When Sr2CoTeO6 in P21/c (transition: Néel) is calculated with HSE06 fit to orders, the MFA antiferromagnetic ordering temperature T_N by total-energy mapping with the HSE06 hybrid functional is 29 K, the Curie–Weiss temperature Θ_CW from a spin-model fit to HSE06 energies of magnetic orders is -66 K, the width of the magnon spectrum from mapping HSE06 energies of magnetic orders onto a spin model is 9 meV and the magnon speed from a fit to HSE06 energies of magnetic configurations is 5.2 km/s.

When the zirconium iron antimonide Zr6FeSb2 in P-62m is calculated with r²SCAN, the max. atomic moment is 2.03 μ_B, the magnetization is 0.00 T, the absolute spin polarisation at the Fermi level is 0.00 % and the energy of the lowest non-ferromagnetic order relative to the ferromagnetic state is -5 meV per magnetic atom.

When the calcium iron antimonide Ca6FeSb2 in P-62m is calculated with r²SCAN, the formation energy from the elements is -0.54 eV atom⁻¹.

When the Rh-Ga compound Rh6Ga5 in Immm is calculated with r²SCAN, the bulk modulus B_0 is 194 GPa.

We ran r²SCAN on CoAsS in Pmn21 and found that its V/N is 14.8 Å³ per atom. Experiment gives CoAsS (Pca21) a volume of 14.51 Å³/atom (diffraction).

We ran r²SCAN on the magnesium platinum oxide Mg2Pt3O8 in P63mc and found that its magnetization M is 0.00 μ_B/atom.

We ran HSE06 on SnGeO4 in Cmmm and found that its calculated smallest direct gap is 2.97 eV.

When Mn12Ge5 in I4/m is calculated with r²SCAN, the magnetization M is 0.87 μ_B/atom.

We ran r²SCAN on the zinc molybdenum nitride ZnMoN2 in P63mc and found that its V/N is 10.6 Å³ per atom.

We ran r²SCAN on the Tc-Ru compound TcRu3 in P63/mmc and found that its magnetization M is 0.00 μ_B/atom.

We ran r²SCAN+U on the copper nickel oxide CuNi3O4 in Cmmm (remark: the magnetic order is undecided) and found that its max. atomic moment is 1.66 μ_B and its magnetization is 0.00 T.

We ran r²SCAN+U on SrCaCu(PO4)2 in P-1 and found that its magnetization M is 0.00 μ_B/atom.

When the manganese aluminum boride Mn3Al2B2 in Cmmm is calculated with r²SCAN+DMFT at 600 K with a fixed double counting, the proportion of states on the magnetic ions at the poorer edge of the DMFT band gap, defined as 0 if the gap is absent or set by a broad band is 0.00 %.

We ran r²SCAN+DMFT at 600 K on the aluminum chromium fluoride AlCrF5 in Immm and found that its DMFT fractional weight of one magnetic ion species in the states at the poorer gap edge is 93 % and its mean long-time local moment on chromium in dynamical mean-field theory is 3.95 μ_B.

We ran r²SCAN on the (101) facet of magnesium platinum silicide Mg2Pt4Si3 in Cmce and found that its surface energy γ is 1.21 J/m2.

We ran HSE06 on ilmenite-type MgGeO3 in R-3 and found that its bulk modulus calculated with the HSE06 hybrid functional is 188.6 GPa, its HSE06 shear modulus G is 106 GPa and its HSE06 Young's modulus is 269 GPa. In experiments on it, the bulk modulus is 195 GPa (ilmenite, powder, isothermal, diamond anvil cell XRD).

We ran r²SCAN+rVV10 on P2Se3 in C2/m and found that its theoretical density is 4.35 g/cm3, its decomposition energy ΔE_d (compound minus competing phases) is 82 meV per atom and its cohesive energy E_c is 3.03 eV atom⁻¹.

We ran r²SCAN on the (20-21) facet of hafnium ruthenium phosphide HfRuP in P-62m and found that its vacuum work function is 4.01 eV.

We ran r²SCAN+rVV10 on Rb3GaF6 in Fm-3m and found that its formation energy from the elements is -3.07 eV atom⁻¹.

We ran r²SCAN on the Fe-Co-Ga compound FeCo5Ga2 in P4/mmm and found that its theoretical density is 8.84 g/cm3, its decomposition energy ΔE_d (compound minus competing phases) is -3 meV per atom, its cohesive energy E_c is 4.42 eV atom⁻¹ and its electronic density of states at the Fermi level N(E_F) is 0.28 per eV per atom.

When Ni2SbTe in P-6m2 is calculated with PBEsol, the V/N is 17.3 Å³ per atom.

When the manganese cobalt silicide Mn2Co3Si in P-3m1 is calculated with r²SCAN, the bulk modulus B_0 is 227 GPa.

We ran r²SCAN on LaIr2Ga3 in Cmcm and found that its formation energy from the elements is -0.75 eV atom⁻¹.

When ordered Ga0.5Al0.5N in Pmc21 is calculated with r²SCAN, the calculated E_g is 3.56 eV.

We ran r²SCAN on the radium cobalt nickel silicide Ra2CoNi4Si4 in C2/m and found that its theoretical density is 6.83 g/cm3, its decomposition energy ΔE_d (compound minus competing phases) is 29 meV per atom, its cohesive energy E_c is 4.52 eV atom⁻¹ and its electronic density of states at the Fermi level N(E_F) is 0.39 per eV per atom.

We ran HSE06+D3 on minyulite (KAl2(PO4)2F·4H2O) and found that its magnetization M is 0.00 μ_B/atom.

When the (211) facet of lithium yttrium aluminum oxide LiY2AlO in P4/mmm is calculated with r²SCAN, the vacuum work function is 2.99 eV.

We ran r²SCAN on the chromium germanide CrGe in P213 and found that its bulk modulus B_0 is 75 GPa.

When the copper titanium fluoride CuTiF6 in P-1 is calculated with r²SCAN+U+rVV10, the V/N is 12.0 Å³ per atom.

We ran a photovoltaic cell's simulation (drift-diffusion, with HSE06's gap and AMSET on r²SCAN's bands) on tetragonal TlInTe2 in I4/mcm and found that its laser power converter efficiency at a wavelength of 638 nm is 16.74 %, its FF (laser, λ = 638 nm) is 72 %, its I_sc per watt of incident laser power at 638 nm is 500 mA/W and its open-circuit voltage under 638 nm laser illumination is 0.47 V.

When NiSbAs in Pmn21 is calculated with r²SCAN, the modulus of rigidity (G) is 54 GPa and the modulus of elasticity is 139 GPa.

When Rb2AsCl5 in P21/c is calculated with r²SCAN+rVV10, the theoretical density is 3.02 g/cm3, the decomposition energy ΔE_d (compound minus competing phases) is 26 meV per atom and the cohesive energy E_c is 3.03 eV atom⁻¹.